MnCo2Ga8 (space group I4/mmm, No. 139); DFT-r2SCAN; enthalpy of formation: -0.17 eV per atom
Bi4Si3O12 (space group I-43d, No. 220); DFT-HSE06; calculated Eg: 5.38 eV; vs expt.: optical gap 4.35 eV (single crystal, transmission cut-off wavelength)